{"compound": "(11-20)-oriented La2SSe2 surface", "space_group": "#187", "system": "t_film = 7.0 Å", "method": "r2SCAN meta-GGA", "ionization potential [eV]": 3.64}
{"compound": "(1 0 0)-oriented α-cristobalite silica surface", "system": "t_film = 10.1 Å", "method": "PBE+D3(BJ)", "ionization potential [eV]": 7.05, "experiment": "SiO2 (amorphous): ionisation energy 9.4 eV"}
{"compound": "Sc2Ge2S5", "space_group": "#164", "system": "2D form, 1L", "method": "rev-vdW-DF2", "ionization potential [eV]": 6.25}
{"compound": "Sb3GaSe4Te2", "space_group": "#8", "system": "2D form, number of layers: 2", "method": "r2SCAN meta-GGA", "remark": "doubtful", "ionization potential [eV]": 4.79}
{"compound": "(0 1 0)-oriented InGaAlAs3 surface", "space_group": "#44", "system": "t_film = 6.2 Å", "method": "r2SCAN+D3(BJ)", "ionization potential [eV]": 5.21}
{"compound": "(0 1 0)-oriented ordered Sn0.5Ge0.5O2 surface", "space_group": "#14", "system": "t_film = 9.9 Å", "method": "DFT (PBE)", "ionization potential [eV]": 7.56}
{"compound": "(1 1 0)-oriented zinc telluride surface", "space_group": "#216", "system": "t_film = 17.3 Å", "method": "DFT (PBEsol)", "ionization potential [eV]": 5.13, "experiment": "ionisation energy 5.76 eV ((110) face)"}
{"compound": "LiH", "space_group": "Fm-3m", "system": "(001) surface, 16.1 Å film", "method": "RPBE", "ionization potential [eV]": 4.10}